## TiSSe (space group R-3m)
rVV10 results
remark: without LO-TO splitting
highest phonon wavenumber at q = 0 (without LO–TO splitting): 349 cm⁻¹

## Al3GaSb3As (space group Pm, No. 6)
LDA results
remark: without LO-TO splitting
highest phonon wavenumber at q = 0 (without LO–TO splitting): 352 cm⁻¹

## Hf2C (space group Fd-3m, No. 227)
PBEsol results
remark: without LO-TO splitting
highest phonon wavenumber at q = 0 (without LO–TO splitting): 679 cm⁻¹

## L10 IrTa
PET-OMAD-S (machine-learned potential) results
remark: without LO-TO splitting
highest phonon wavenumber at q = 0 (without LO–TO splitting): 183 cm⁻¹

## magnesium nitride chloride (space group R-3m, No. 166)
r2SCAN results
remark: without LO-TO splitting
highest phonon wavenumber at q = 0 (without LO–TO splitting): 485 cm⁻¹

## TaZrScO6 (space group P42nm, No. 102)
r2SCAN results
remark: without LO-TO splitting
highest phonon wavenumber at q = 0 (without LO–TO splitting): 830 cm⁻¹

## Cd3Hg3SeTe5 (space group P3m1, No. 156)
PET-MAD-S 1.6 (machine-learned potential) results
remark: without LO-TO splitting
highest phonon wavenumber at q = 0 (without LO–TO splitting): 176 cm⁻¹

## AlInPBi (space group Pmm2, No. 25)
r2SCAN results
remark: without LO-TO splitting
highest phonon wavenumber at q = 0 (without LO–TO splitting): 350 cm⁻¹

## Al2GaSb3 (space group P3m1, No. 156), at a pressure of 8 GPa
r2SCAN results
remark: without LO-TO splitting
highest phonon wavenumber at q = 0 (without LO–TO splitting): 372 cm⁻¹

## B19 PdTi, biaxially strained by +1.2% in the (100) plane
PET-MAD-S 1.6 (machine-learned potential) results
remark: without LO-TO splitting
highest phonon wavenumber at q = 0 (without LO–TO splitting): 243 cm⁻¹

## CdBaOSe (space group P63mc, No. 186), biaxially strained by -0.75% in the (0001) plane
r2SCAN results
remark: without LO-TO splitting
highest phonon wavenumber at q = 0 (without LO–TO splitting): 514 cm⁻¹

## ZnMg2Se2Te (space group I-4m2, No. 119), at the lattice parameters of Cd2ZnSe2Te
PBEsol results
remark: without LO-TO splitting
highest phonon wavenumber at q = 0 (without LO–TO splitting): 305 cm⁻¹

## SrSnTeO6 (space group P312)
PBE0-1/3 results
remark: without LO-TO splitting
highest phonon wavenumber at q = 0 (without LO–TO splitting): 730 cm⁻¹

## Al2NP (space group R3m, No. 160), biaxially strained by -1.5% in the (0001) plane
r2SCAN results
remark: without LO-TO splitting
highest phonon wavenumber at q = 0 (without LO–TO splitting): 663 cm⁻¹

## Mo4TiNb (space group Cmm2, No. 35)
SevenNet-l3i5 (machine-learned potential) results
remark: without LO-TO splitting
highest phonon wavenumber at q = 0 (without LO–TO splitting): 235 cm⁻¹

## wurtzite CdO (space group P63mc), +1% uniaxial strain along [1-100]
SOGGA results
remark: without LO-TO splitting
highest phonon wavenumber at q = 0 (without LO–TO splitting): 425 cm⁻¹
expt.: unstrained CdO (rocksalt, Fm-3m): highest zone-centre phonon 262 cm⁻¹ (infrared measurements)

## Hg3MgSe2Te2 (space group Cmm2, No. 35)
PBEsol results
remark: without LO-TO splitting
highest phonon wavenumber at q = 0 (without LO–TO splitting): 280 cm⁻¹

## In3Y6PN2 (space group C2/m, No. 12), at the lattice parameters of Sc6In3PN2
PET-OMat-S (machine-learned potential) results
remark: without LO-TO splitting
highest phonon wavenumber at q = 0 (without LO–TO splitting): 486 cm⁻¹

## L21 GaMnFe2
r2SCAN results
remark: not the ground state; doubtful; without LO-TO splitting
highest phonon wavenumber at q = 0 (without LO–TO splitting): 276 cm⁻¹

## ZrHfCa2SbP3 (space group Pm, No. 6)
r2SCAN results
remark: without LO-TO splitting
highest phonon wavenumber at q = 0 (without LO–TO splitting): 315 cm⁻¹

## SnNbTi2 (space group Ama2, No. 40)
PBEsol results
remark: without LO-TO splitting
highest phonon wavenumber at q = 0 (without LO–TO splitting): 290 cm⁻¹

## VKBr6 (space group C2/m, No. 12)
N12 results
remark: without LO-TO splitting
highest phonon wavenumber at q = 0 (without LO–TO splitting): 234 cm⁻¹

## Ti4C5 (space group I4/m, No. 87)
MACE-MPA-0 (machine-learned potential) results
remark: without LO-TO splitting
highest phonon wavenumber at q = 0 (without LO–TO splitting): 597 cm⁻¹

## SnBi4Se7 (space group P-3m1)
r2SCAN+rVV10 results
remark: without LO-TO splitting
highest phonon wavenumber at q = 0 (without LO–TO splitting): 181 cm⁻¹